First-principles data

CoPtSi2 [P4mm] / GGA-PBE (remark: doubtful) / electronic DOS in a window of about ±0.2 eV centered on the Fermi energy 0.499 states/eV per atom
LaNbO4 [P-4m2] / GGA-PBE / hole effective mass (harmonic mean over directions) 6.601 m0
Mn2NiZnAl4 [Pmmm], -1.5% biaxial strain in the (001) plane / GGA-PBE / cell parameter a 2.766 Å / b-axis lattice constant 5.528 Å / c-axis lattice parameter 6.948 Å / density 5.344 g cm⁻³ / avg. NN distance rNN 2.592 Å / smallest first-neighbour distance of manganese 2.569 Å
TaWMoP3 [P-6m2], P-6m2 ordering, 0% unlike pairs / GGA-PBEsol / theoretical bandgap energy 0.0 eV
Sr2HfSnO6 [I4/m], uniaxial [110] strain of +2%, laterally clamped / r²SCAN / total energy per atom referenced to zero strain 4.684 meV/atom / uniaxial stress (tension positive) 5.440 GPa
ScInYN3 [P-3m1], +1.5% biaxial strain in the (0001) plane, other dimensions held / MACE-MPA-0+D3(BJ) (machine-learned potential) / total energy per atom referenced to zero strain 7.785 meV/atom / half-trace of the in-plane stress tensor (compression negative) 6.268 GPa
SrCaTi2O6 [Cmcm] / PET-MAD-S 1.6 (machine-learned potential) / average volume per atom 12 Å³/atom
rock-salt LiCl [Fm-3m], +2% biaxial strain in the (001) plane / GGA-PBEsol / density 2.110 g cm⁻³ / avg. NN distance rNN 2.500 Å / smallest first-neighbour distance of chlorine 2.500 Å / first-shell Cl bond distance (max.) 2.583 Å / perpendicular strain ε⊥ along the (001) normal -1.262 %; vs observed: unstrained LiCl (rock salt, Fm-3m): density = 2.068 g/cm³ (295 K, X-ray density)
NbS2, sheet / r²SCAN / electronic density of states at the Fermi level N(EF) 0.958 states/eV per atom
Ga2Al3Sb2As3 [Cm] / GGA-PBE / enthalpy of formation -0.3 eV atom⁻¹
monoclinic Ag3VO4, under biaxial strain of -1.5% in the (001) plane / r²SCAN / cell parameter a 9.921 Å / b-axis lattice constant 4.913 Å / c-axis lattice parameter 10.36 Å / density 6.380 g cm⁻³ / avg. NN distance rNN 1.910 Å / smallest first-neighbour distance of oxygen 1.730 Å; vs observed: Ag3VO4 (C2/c): a = 10.176, b = 4.978, c = 10.214 Å (single crystal, 100 K, single-crystal X-ray diffraction, on the paper's own axes)
In2SeS [P-6m2] / PET-MAD-S 1.6+D3(BJ) (machine-learned potential) / enthalpy of formation -0.7 eV atom⁻¹
KBa2Bi3O9 [P-3m1] / WC / enthalpy of formation -1.6 eV atom⁻¹
AlB7P8 [Pmm2] / optB88-vdW / average volume per atom 17 Å³/atom
rock-salt AgF [Fm-3m] / DFT-LDA / electronic DOS in a window of about ±0.2 eV centered on the Fermi energy 0.616 states/eV per atom / Fermi velocity averaged over the Fermi surface 2.002 10⁵ m/s
LiAlTe2 [R3m] / rev-vdW-DF2 (remark: without LO-TO splitting) / maximum zone-center phonon frequency (no LO-TO splitting) 404 1/cm
Hf2Au3In3 [Amm2] / r²SCAN (remark: doubtful: it includes the strain energy of another functional's geometry) / enthalpy of formation -0.3 eV atom⁻¹
HfMoO5 [C2/m] / GGA-PBE / theoretical lowest direct band-gap energy E_dir 1.786 eV
MoZrN2 [P-6m2], on the lattice of HfZrN2 / PET-OMAD-S (machine-learned potential) / lowest zone-center optical phonon frequency (negative if imaginary) 80.15 1/cm
zinc-blende AlN / r2SCAN+rVV10 / average volume per atom 10 Å³/atom; vs observed: AlN (P63mc): volume = 10.43 Å³/atom (diffraction)
HfTaV2S8 [P2/m] / DFT-LDA (remark: doubtful: the cells may be in different spin or electronic states, so their differences needn't come from the stated change) / electronic DOS in a window of about ±0.4 eV centered on the Fermi energy 0.576 states/eV per atom
PbSn [F222] / GGA-PBEsol / electronic DOS in a window of about ±0.2 eV centered on the Fermi energy 0.542 states/eV per atom
Pt2ZnAg [P4/mmm] / rSCAN (remark: doubtful: it includes the strain energy of another functional's geometry) / enthalpy of formation -0.3 eV atom⁻¹
TaNbAsP [Imm2], under biaxial strain of -1.2% in the (010) plane / r²SCAN / average volume per atom 16 Å³/atom